First-principles data

compound & space group & theory & remark & energy of formation [eV/atom] & experiment \\
\hline
hexagonal CdC6 & #191 & DFT (LDA) & doubtful: it includes the strain energy of another functional's geometry & 0.37 & - \\
Cr2AlB2 MAB phase & - & SevenNet-l3i5 (machine-learned potential) & - & -0.51 & - \\
hexagonal Lu3Sc5Te & #189 & DFT-PBE & - & -0.27 & - \\
In3Ag5O4 & C2/m & DFT-PBEsol & - & -0.29 & - \\
trigonal CuScNF & #156 & BLYP & - & -1.60 & - \\
hexagonal AuHg & #194 & DFT-PBEsol & - & 0.01 & - \\
tetragonal Sn2ScTaO6 & #123 & DFT-PBE & - & -2.24 & - \\
orthorhombic ordered Ta0.25Nb0.75N & #65 & PET-OMat-S (machine-learned potential) & - & -0.91 & - \\
monoclinic MnGaSe2Br & #10 & DFT (LDA) & not the ground state & -0.29 & - \\
trigonal CuGaSe2 & #156 & SevenNet-l3i5 (machine-learned potential) & - & -0.42 & CuGaSe2 (I-42d): formation enthalpy -316.6 kJ/mol \\
Na2AgNiF6 & P21/c & PBE+U & - & -2.33 & - \\
SnGe7 & Amm2 & MS2 & doubtful: it includes the strain energy of another functional's geometry & 0.12 & - \\
Sn4ZnS5 & I4/mmm & LAK & doubtful: it includes the strain energy of another functional's geometry & -0.48 & - \\
orthorhombic Cs2ZnS2 & #72 & DFT-PBEsol & doubtful: it includes the strain energy of another functional's geometry & -1.10 & - \\
MgCdSe2 & R3m & DFT-PBEsol & - & -0.88 & - \\
gamma-Si3N4 & - & PET-MAD-S 1.6+D3(BJ) (machine-learned potential) & - & -1.23 & formation enthalpy -776 kJ/mol, or -1.149 eV/atom (powder, oxide melt drop solution calorimetry) \\
tetragonal SnZnO2 & #99 & MACE-MPA-0+D3(BJ) (machine-learned potential) & - & -1.26 & - \\
cubic Ge3N4 & #220 & DFT (r2SCAN) & - & -0.11 & Ge3N4 (phase not stated): formation enthalpy -68.2 kJ/mol (298 K) \\
Au3Ag3Sn2 & Pmm2 & rSCAN & doubtful: it includes the strain energy of another functional's geometry & -0.01 & - \\
hexagonal ScVTe4 & #187 & vdW-DF-cx & doubtful: it includes the strain energy of another functional's geometry & -0.53 & - \\
Cd5S3Se2 & R3m & PET-OMat-S (machine-learned potential) & - & -0.63 & - \\
fluorite-type SrF2 & - & DFT-PBEsol & - & -3.96 & formation enthalpy -1217.7 kJ/mol (298 K) \\
monoclinic Pt7Cu3 & #5 & DFT-PBE & - & -0.05 & - \\
BaCaYNbO6 & F-43m & DFT (LDA) & doubtful: it includes the strain energy of another functional's geometry & -3.32 & - \\
monoclinic ZrWMo2N4 & #10 & PET-MAD-S 1.6 (machine-learned potential) & - & -0.74 & - \\
tetragonal ordered In0.5Sc0.5N & #115 & PET-OMAD-S (machine-learned potential) & - & -0.86 & - \\
orthorhombic CoPtNi2 & #25 & DFT-PBE & - & -0.02 & - \\
trigonal LaFe2As2 & #154 & DFT-PBE & - & -0.58 & - \\
BiGaN2 & R-3m & MACE-MPA-0 (machine-learned potential) & - & 0.49 & - \\
HfTa2MoC4 & R3m & DFT-PBEsol & - & -0.60 & - \\
rhombohedral ScAlO3 & #155 & DFT-PBE & doubtful: it includes the strain energy of another functional's geometry & -3.16 & - \\
chalcopyrite CuInSe2 & #122 & DFT (LDA) & doubtful: it includes the strain energy of another functional's geometry & -0.40 & formation enthalpy -200 kJ/mol \\